Computed values

Formula; Space group; Functional; Remark; Highest Γ-point phonon frequency [1/cm]; experiment
CoFeO(PO4); Pnma; r²SCAN+U; without LO-TO splitting; 1120; -
CsTlY2S4; P-6m2; r²SCAN+rVV10; without LO-TO splitting; 314; -
NiSeO2; P1; r²SCAN+U; without LO-TO splitting; 812; -
TcCl3 (technetium trichloride); C2/m; r²SCAN+rVV10; without LO-TO splitting; 379; -
Cs4Mn3Cl10; I4/mmm; r²SCAN+U+rVV10; without LO-TO splitting; 252; -
BaPt; P63/mmc; r²SCAN; without LO-TO splitting; 141; -
Mn3(AsO4)2 (manganese(II) arsenate); P21/c; r²SCAN+U; without LO-TO splitting; 883; -
Pb3O2I2; Pnma; r²SCAN+rVV10; without LO-TO splitting; 471; -
Pt2AuS4; P2/m; r²SCAN; without LO-TO splitting; 388; -
Ba3Zr2VO9; C2/m; r²SCAN+U; without LO-TO splitting; 784; -
FeIn(BO3)2; R-3; r²SCAN+U; without LO-TO splitting; 1235; -
B2 TiRh; Pm-3m; r²SCAN; "has imaginary modes; without LO-TO splitting"; 188; -
cubic perovskite SRO; -; r²SCAN; "has imaginary modes; without LO-TO splitting"; 578; -
CsLiSeO4; P31c; r²SCAN; without LO-TO splitting; 924; -
BiCuF5; C2/c; r²SCAN; "has imaginary modes; without LO-TO splitting"; 562; -
Mg3P2 (magnesium phosphide); P42/nmc; r²SCAN; without LO-TO splitting; 406; -
Ba3CoO4; C2/c; r²SCAN+U; "has imaginary modes; without LO-TO splitting"; 611; -
Cd5TeS4; I-4m2; r²SCAN+rVV10; without LO-TO splitting; 280; -
BaCaZnAs2; Cmc21; r²SCAN+rVV10; without LO-TO splitting; 255; -
LaTa3O9; Pnma; r²SCAN; without LO-TO splitting; 906; -
Mg2Ta2O7; P-1; r²SCAN; without LO-TO splitting; 869; -
tetragonal strontium nickel tungstate; -; r²SCAN+U; without LO-TO splitting; 853; highest zone-centre phonon = 850 cm⁻¹ (powder, Raman)
DyCu4Al8; I4/mmm; r²SCAN; without LO-TO splitting; 390; -
ordered Cd0.5Zn0.5SnAs2; I-4; r²SCAN+rVV10; without LO-TO splitting; 236; -
Sr6Ge5N2; Pmmn; r²SCAN; without LO-TO splitting; 649; -
MgCoF6; R-3; r²SCAN+U; without LO-TO splitting; 634; -
ordered Mg0.4Cd0.2Zn0.4Se; Imm2; r²SCAN+rVV10; without LO-TO splitting; 312; -
Ca2MnTa2O8; C2/c; r²SCAN+U; without LO-TO splitting; 798; -
CaCl2·2H2O; Pbcn; r²SCAN+rVV10; without LO-TO splitting; 3643; -
YVS3; Pnma; r²SCAN; without LO-TO splitting; 345; -
BaCdAsF; P4/nmm; r²SCAN; without LO-TO splitting; 255; -
FeGe4P4; P1; r²SCAN; without LO-TO splitting; 419; -